formula; space group; case; functional; remark; net magnetization [μB per atom]; measured
Ta3CoNi2C; Fd-3m; -; GGA-PBE; -; 0.00; -
MnFe2Ni3; No. 51; -; GGA-PBE; -; 1.59; -
VSnTe4; No. 10; -; LDA (VWN); -; 0.00; -
Bi2RuFeO6; No. 146; -; revTPSS; -; 0.40; -
LiLaVAs2; No. 47; biaxially strained by +1.2% in the (100) plane; DFT-LDA; -; 0.37; -
CoCu; No. 156; biaxially strained by +0.75% in the (0001) plane; WC; -; 0.79; -
VSTe; -; sheet; GGA-PBEsol; -; 0.24; -
Co3Au3Sn2; No. 160; at 6 GPa; DFT-LDA; -; 0.40; -
perovskite RbCoF3; -; -; DFT-LDA; -; 0.00; -
Pb2MnS3; No. 12; biaxially strained by -0.8% in the (100) plane; GGA-PBEsol; -; 0.00; -
Ba5V3Mn2O15; P-3m1; -; PBE+U; -; 0.36; -
HfVCSi; No. 160; -; revTPSS; -; 0.14; -
CaCo2B2O6; No. 108; -; r²SCAN; -; 0.01; -
GdWO4Cl; C2/m; -; PBE+U; -; 1.00; -
PbVO3; No. 99; magnetic moments reversed on every other (110) plane; GGA-PBEsol; -; 0.00; -
TaVSe5; No. 107; at 0.5 GPa; GGA-PBE; doubtful; 0.10; -
FeZnSSe; Cm; +1.6% biaxial strain in the (001) plane; vdW-DF-cx; -; 0.00; -
EuSnN2; No. 156; -; GGA-PBEsol; -; 1.68; -
EuAu2Al10; No. 63; -; PBE+U; -; 0.55; -
Zr2VWSe8; -; sheet, +2.4% biaxial strain in its plane; GGA-PBEsol; "not the ground state; doubtful"; 0.16; -
Ni3Cd4Sn3; Im-3m; -; GGA-PBE; -; 0.00; -
LiNbO3-type NiTiO3; -; -; PBE+U; -; 0.00; NiTiO3 (R-3): saturation moment per atom = 0.446 μB (in a saturating field, 1.5 K, pulsed-field magnetisation)
Sr2TiRuO6; I4/m; +1% biaxial strain in the (001) plane; revPBE; -; 0.19; -
Rb2Mn3PdO6; R3m; -; r²SCAN; -; 0.90; -
Cr3SiO8; No. 47; +0.8% strain applied along the [001] axis; GGA-PBE; -; 0.50; -
MoMnP2; No. 164; in the unit cell of CrMnP2; DFT-LDA; -; 0.28; -
CrPdOSe; No. 6; -; SCAN; -; 0.00; -
CuMnAs; No. 25; (001)-plane biaxial strain: +1%, cell clamped out of plane; GGA-PBEsol; -; 0.99; -
B2 CoSi; -; -; r²SCAN; -; 0.45; -
HfZrVTe6; No. 156; +4.5% strain applied along the [1-100] axis; PBE+D3(BJ); -; 0.14; -
Ti3Cr3Al2C4; P3m1; on the lattice of Ti3Nb3Al2C4; GGA-PBE; -; 0.37; -
SbFeO3; No. 99; -; HSEsol; -; 0.00; -